Al3PAs2 in I-4m2 / PET-OMat-S (machine-learned potential) (remark: without LO-TO splitting) / highest zone-center phonon frequency 418 cm-1
AlBN2 in R3m, -1% biaxial strain parallel to (11-20) / PET-OMAD-S (machine-learned potential) / volume 8.1 Å³/atom
SrCa2NBi in P4/mmm / LDA (VWN) (remark: doubtful: it includes the strain energy of another functional's geometry) / energy of mixing from Ca3NBi and Sr3NBi in the Pm-3m structure 19.71 meV/atom
wurtzite AlN / LDA / mean electron effective mass 0.32 m_e
Ni2AgSn in Fm-3m / PBEsol / bulk modulus 159 GPa
TaWAl4 in P4/mmm / PET-MAD-S 1.6 (machine-learned potential) / formation energy -0.10 eV/atom
L12 HfAl3 in Pm-3m / PBEsol / phonon-limited resistivity at 300 K 7.7 μΩ cm; vs measured: HfAl3 (I4/mmm): resistivity = 16.8 μΩ cm (293 K)
wurtzite ZnTe in P63mc, at 3 GPa / PBEsol (remark: without LO-TO splitting) / highest zone-center phonon frequency 199 cm-1; vs measured: ZnTe (zinc blende, F-43m) at ambient pressure: highest zone-centre phonon = 177 cm⁻¹ (single crystal, 300 K, off-resonance Raman)
GeSSe in P3m1, uniaxially strained by -0.5% along [0001] / LDA / volume 20.0 Å³/atom
zinc-blende SiGe, -1% biaxial strain parallel to (001) / r2SCAN / hole mass (harmonic mean over directions) 0.160 m_e / energy relative to the unstrained cell 2.235 meV/atom / mean in-plane stress, positive in tension -1.696 GPa
rock-salt SrSe in Fm-3m, uniaxially strained by -1.6% along [110] / LDA (remark: doubtful) / mean electron effective mass 0.34 m_e
MoP in P-6m2 / vdW-DF-C09 / density of states within about 0.2 eV of the Fermi level 0.385 states/eV per atom / mean Fermi velocity 6.272 10⁵ m/s
TaNb2C3 in P-3m1 / PET-OMat-S (machine-learned potential) / lowest optical phonon at the zone centre (negative if imaginary) 94.28 cm⁻¹
L12 NbIr3 / revPBE / volume 15.2 Å³/atom; vs measured: volume = 14.72 Å³/atom (diffraction)
InAu2Sb in P-6m2 / PET-MAD-S 1.6 (machine-learned potential) / lowest optical phonon at the zone centre (negative if imaginary) 57.85 cm⁻¹
MgZnSe2 in R-3m, +2% biaxial strain in the (0001) plane / PBEsol / volume 19.8 Å³/atom